Simulation summary

1. LaNb2Ir2 (Fmmm, no. 69): DFT (r2SCAN) volume 21.3 Å³/atom
2. NiAlPSe (R3m, no. 160): DFT (LDA) volume 18.8 Å³/atom
3. Sc2C3N6 (C2/m): DFT (r2SCAN) volume 10.9 Å³/atom
4. NbAs2 (C2/m), -1.5% biaxial strain in the (100) plane: PET-OMat-S (machine-learned potential) volume 18.2 Å³/atom; vs expt.: unstrained NbAs2 (C2/m): volume 18.01 Å³/atom (295 K, diffraction)
5. KGaSiSeS3 (P1, no. 1): DFT-PBEsol volume 26.6 Å³/atom
6. CaMg3Zn (I4mm, no. 107): BEEF-vdW volume 25.6 Å³/atom
7. Zn4S2SeTe (P-4m2): DFT-PBEsol volume 22.0 Å³/atom
8. HgSe (Pmmn, no. 59): Stillinger-Weber (force field) volume 32.3 Å³/atom; vs expt.: HgSe (F-43m): volume 28.07 Å³/atom (diffraction)
9. TiPt2Ag (I4/mmm): DFT-PBEsol volume 15.1 Å³/atom
10. RuCu2Ag (P3m1, no. 156): MACE-MPA-0 (machine-learned potential) volume 14.1 Å³/atom
11. MoAs2 (C2/m): DFT (r2SCAN) volume 17.0 Å³/atom; vs expt.: MoAs2 (C2): volume 16.77 Å³/atom (diffraction)
12. CdBeSSe (P3m1, no. 156): PET-MAD-S 1.6 (machine-learned potential) volume 21.1 Å³/atom
13. YZr4O9 (P1, no. 1): PET-OMat-S (machine-learned potential) volume 12.4 Å³/atom
14. YCuIn5 (P4/mmm, no. 123): PET-OMAD-S (machine-learned potential) volume 22.5 Å³/atom
15. BaAgSb (P6_3/mmc, no. 194): DFT (r2SCAN) volume 31.8 Å³/atom; vs expt.: volume 30.99 Å³/atom (diffraction)
16. MoN2 (P-6m2, no. 187), under biaxial strain of -3% in the (0001) plane: DFT (r2SCAN) volume 9.0 Å³/atom
17. SrZnCdF6 (P312, no. 149), under biaxial strain of +1% in the (0001) plane: mBEEF volume 15.9 Å³/atom
18. Ba2AuAl2 (R-3m, no. 166): DFT-PBEsol volume 33.7 Å³/atom
19. CsRbMgSe2 (I-4m2, no. 119): DFT (r2SCAN) volume 38.0 Å³/atom
20. FeP (Cmcm, no. 63): r²SCAN+SOC volume 10.9 Å³/atom; vs expt.: FeP (Pna21): volume 11.65 Å³/atom (diffraction)
21. Ba4PdP (P2/m): r²SCAN+SOC volume 49.3 Å³/atom
22. Pt4Au (C2/m, no. 12): DFT-PBEsol volume 15.4 Å³/atom
23. Si (Ia-3), -1% biaxial strain in the (111) plane: MS1 volume 18.0 Å³/atom; vs expt.: unstrained Si (Ia-3): volume 18.26 Å³/atom (diffraction)
24. TiRu4Al3 (I4/mmm, no. 139): HSEsol volume 13.2 Å³/atom
25. AlB2N3 (P3m1, no. 156), under biaxial strain of -1% in the (11-20) plane: DFT-PBEsol volume 7.3 Å³/atom
26. Zn2AlNO2 (Cmc2_1, no. 36): PBEsol+D3(BJ) volume 11.1 Å³/atom
27. gahnite (ZnAl2O4), -1.5% [111] uniaxial strain: optB86b-vdW volume 9.5 Å³/atom; vs expt.: unstrained ZnAl2O4 (Fd-3m): volume 9.46 Å³/atom (diffraction)
28. W2AgCuAl8 (P312, no. 149): DFT (r2SCAN) volume 15.2 Å³/atom
29. anatase-type ZrO2 (I41/amd), at 4 GPa: N12 volume 13.7 Å³/atom; vs expt.: ZrO2 (P21/c) at ambient pressure: volume 11.74 Å³/atom (diffraction)
30. ZrMn2O6 (P-31m, no. 162), at a pressure of 10 GPa: MACE-MPA-0 (machine-learned potential) (remark: not the ground state) volume 10.4 Å³/atom
31. Ga3AlBP5 (R3m, no. 160), -2.25% [11-20] uniaxial strain: PET-MAD-S 1.6+D3(BJ) (machine-learned potential) volume 18.1 Å³/atom
32. Ba5Se4Te (Immm, no. 71): rev-vdW-DF2 volume 38.4 Å³/atom